First-principles data

At the DFT (r2SCAN) level, the (001) tetragonal AlZr₂N₃ surface [I4/mmm] (20.0 Å film) (remark: doubtful: it includes the strain energy of another functional's geometry) shows a surface energy γ of 1.70 J m⁻². According to PW91, tetragonal Si₂GeC [P-4m2] (remark: doubtful: it includes the strain energy of another functional's geometry) has an enthalpy of mixing ΔH_mix from the F-43m end members SiC and SiGe of 428.0 meV per atom. At the DFT (r2SCAN) level, the (110) zinc blende boron phosphide surface [F-43m] (8.0 Å film) shows an ionization potential (IP) of 5.88 eV. According to PET-OMat-S (machine-learned potential), orthorhombic ordered Hf₀.₅Ti₀.₅O₂ [Pnc2] has a V/N of 11.5 Å^3/atom. According to DFT (LDA), a neutral vacant Ga site (site 2 of 3) in rhombohedral Al₄Ga₃P₇ [R3m] (42-atom cell, from the pure elements) (remark: doubtful: it includes the strain energy of another functional's geometry) has a defect formation enthalpy ΔHf of 4.71 eV. At the DFT-PBEsol level, a neutral Al-on-P antisite in InAlPSb [P3m1] (36-atom cell) shows an avg. 1NN radial relaxation around the defect (+ outward, − inward) of 0.089 Å and a maximum host-atom displacement of 0.213 Å. According to PBE+D3(BJ), Sb replacing Se (next to 3 Mo) in trigonal MoNbS₂Se₂ [P3m1] (1 in 8) (remark: doubtful) has a density of electronic states g(E) within roughly 0.4 eV on either side of the Fermi level of 0.513 states/eV per atom. According to DFT-PBE, Rb2Cd8As3P3 [P2/m] has a density of 5.309 g/cm^3, a ⟨dNN⟩ of 2.766 Å, a lattice constant a of 7.778 Å, a unit-cell edge length b of 4.488 Å, a c of 12.70 Å and a conventional-cell β of 101.7 deg. According to DFT-PBEsol, the (110) tetragonal AlNiCoFe surface [P4mm] (6.1 Å film) has a ⟨dNN⟩ of 2.387 Å, an extent of the slab's atomic coordinates along the surface normal of 4.355 Å and a minimum atomic pair distance r_min of 2.311 Å. At the PW91 level, cubic perovskite HgCsF₃ shows a bulk modulus K of 54 GPa. At the DFT-PBE level, Bi replacing Hf in orthorhombic SnHfO₄ [Cmmm] (1 in 4) shows a computed largest gap near EF of 1.228 eV and a computed energy of the lowest unoccupied state relative to the highest occupied state of 0.000 eV. At the DFT-PBEsol level, TaNbAsP [Imm2] shows a density of electronic states g(E) within roughly 0.2 eV on either side of the Fermi level of 0.148 states/eV per atom. According to DFT-PBEsol, a neutral N-on-Ga antisite in InGaN2 [P-4m2] (32-atom cell, from the pure elements) has a defect formation enthalpy ΔHf of 6.58 eV. At the DFT-PBEsol level, the (11-20) hexagonal SnNaP surface [P6₃mc] (5.9 Å film) shows an ionization potential (IP) of 3.91 eV. At the PBE+D3(BJ) level, a neutral vacant Br site in monoclinic VBrCl [Cm] (36-atom cell) shows an avg. 1NN radial relaxation around the defect (+ outward, − inward) of -0.066 Å and a maximum host-atom displacement of 0.152 Å. At the DFT-PBEsol level, the (100) surface of InGa2PSb2 [I-4m2] (8.5 Å film) shows a surface energy γ of 0.49 J m⁻². At the PW91 level, the (311) surface plane of Nb (niobium) (4.0 Å film) (remark: doubtful: it includes the strain energy of another functional's geometry) shows a surface energy γ of 2.30 J m⁻². When Nb (Im-3m) is measured, the mean surface energy is 2.21 J/m² (at melting point, in vacuum, zero creep). According to HSE06@PBE, the (010) M'-yttrium tantalate surface (16.6 Å film) has an ionization potential (IP) of 8.79 eV. At the DFT-PBEsol level, a neutral Na vacancy in Cs2NaAsO4 [P21/m] (32-atom cell) shows a total spin moment per cell of 1 μB and a largest local magnetic moment (spin contribution) of 0.115 μB. According to hybrid DFT (HSE06), the (100) surface plane of orthorhombic ZrO₂ (zirconia) [Pca2₁] (5.3 Å film) (remark: doubtful: the cells may differ in a second way, such as a distortion that only some of them made, so their differences needn't come from the stated change) has a computed minimum vertical band gap of 5.253 eV. In the lab, bulk ZrO2 (monoclinic, P21/c) shows a smallest direct gap of 5.3 eV (electron energy loss spectroscopy). According to DFT (r2SCAN), cubic ordered Sr₀.₅Ca₀.₅TiO₃ [Fm-3m] (remark: doubtful: the cell and its end members may not have kept one structure) has an enthalpy of mixing ΔH_mix from the Pm-3m end members SrTiO₃ and CaTiO₃ of 2.748 meV per atom. According to DFT (r2SCAN), the (010) monoclinic MoVGe₄ surface [P2₁/m] (6.9 Å film) has an electron work function of 4.59 eV. At the rev-vdW-DF2 level, a two-dimensional structure of monoclinic ordered NiPS₁.₅Te₁.₅ [Cm] (1 layer) shows a ΔHf of -0.07 eV/atom. At the GFN1-xTB (tight binding) level, monoclinic ordered NbWS₀.₅Se₃.₅ [Pm] shows a density of electronic states g(E) within roughly 0.4 eV on either side of the Fermi level of 0.581 states/eV per atom.